At the rVV10 level, layered LiVO2 shows a formation energy per atom of -2.4 eV/atom.

At the an optimally tuned hybrid level, rutile titanium dioxide (structure relaxed at the r²SCAN level) shows a calculated E_g^dir of 3.39 eV. In experiments on TiO2 (P42/mnm), the smallest direct gap is 3.2 eV (rutile).

At the BLYP level, Lu2O3 (space group Ia-3) shows a single-crystal elastic constant C33 of 222 GPa, a single-crystal elastic constant C44 of 75.6 GPa and a single-crystal elastic constant C66 of 75.6 GPa.

At the MACE-MPA-0 (a learned potential that was trained on PBE), at its own relaxed structure and not DFT's level, indium nitride (InN) shows a formation energy per atom of 0.1 eV/atom. Measurements on it find a formation enthalpy of -4.8 kcal/mol, or -0.104 eV/atom (298 K).

At the r2SCANh level, GdAg2 (space group I4/mmm) shows a V/N of 22 Å³ per atom. Experiment gives GdAg2 (I4/mmm) a volume of 21.84 Å³/atom (diffraction).

At the RPBE level, PdSe (space group P42/mbc) shows a calculated E_g^dir of 0.30 eV.

At the RPA level, NaCl-type lanthanum nitride (structure relaxed at the r²SCAN level) shows a formation energy per atom of -1.4 eV/atom. When LaN (Fm-3m) is measured, the formation enthalpy is -301.7 kJ/mol (298 K).

At the revPBE level, dolerophanite (copper oxysulfate) (remark: in its own antiferromagnetic order) shows a net magnetization of 0.0 μ_B/atom. Experimentally, CuS0.5O2.5 (alloy, C2/m) has a saturation moment per atom of 0.0575 μB (along b, 1.5 K, neutron diffraction).

According to revPBE+D3, gallium antimonide (GaSb) has a unit-cell edge length a of 6.102 Å. When it is measured, a = 6.095 Å (sphalerite, 298 K).

According to PBE+D3, GdScS3 (space group Pnma) has a formation energy per atom of -2.1 eV/atom.

At the BLYP level, FeTe2O5Br (space group P2_1/c) (remark: it relaxed far from the starting structure) shows a unit-cell edge length a of 22.173 Å, a unit cell dimension b of 6.780 Å, a c of 15.195 Å and an angle between the a and c axes of 101.61 deg.

According to SCAN, Pt2Al3 (space group P-3m1) has a V/N of 16 Å³ per atom.

At the HSE06 level, wurtzite MgTe (space group P63mc) shows a unit-cell edge length a of 4.576 Å and a c of 7.436 Å. In experiments on it, a = 4.53, c = 7.34 Å (wurtzite).

According to HSE06+D3, rock-salt NaF (space group Fm-3m) (remark: of the electrons alone, at long wavelengths) has an index of refraction (n) of 1.34 and a birefringence magnitude of 0.000. When it is measured, the refractive index is 1.32.

At the r²SCAN level, hexagonal perovskite Ba5Ta4O15 (geometry optimized at the r²SCAN+rVV10 level) shows an optical permittivity ε_opt of 4.42.

According to PBE+D3, tantalum nickel sulfide (Ta2NiS5) (space group Cmcm) has a formation energy per atom of -1.0 eV/atom.

At the PBE+D3 level, TiFe (space group Pm-3m) shows a net magnetization of 0.0 μ_B/atom.

According to revTPSS, CaTi2O4-type magnesium chromite has a Cr spin moment of 2.26 μB. Experimentally, MgCr2O4 (I41/amd) has an ordered moment of 1.94 μB (for Cr, neutron diffraction).

At the vdW-DF-cx level, sodium metaborate (NaBO2) (space group R-3c) shows a formation energy per atom of -2.3 eV/atom. In the lab, it shows a formation enthalpy of -977 kJ/mol (298 K).

At the revTPSS level, V2CAs MAX phase shows a formation energy per atom of -0.6 eV/atom.

According to r²SCAN, demicheleite-(I) (BiSI) (space group Pnma) has a V/N of 33 Å³ per atom. When it is measured, the volume is 29.62 Å³/atom (diffraction).

According to PBE0, KSb5S8 (space group Pc) (on the r2SCAN+rVV10 structure) has a calculated energy gap of 2.8 eV. Measurements on it find an optical gap of 1.82 eV (crystalline).

At the HSE06 level, nickel sulfate (NiSO4) (space group Cmcm) shows a V/N of 11 Å³ per atom. As measured, it has a volume of 10.68 Å³/atom (diffraction).

At the r2SCAN0 level, olivine-type cadmium orthogermanate (space group Pnma) (structure relaxed at the r²SCAN level) shows a calculated energy gap of 3.9 eV. Experiment gives it a band gap of 3.15 eV (powder, photoelectrolysis spectra).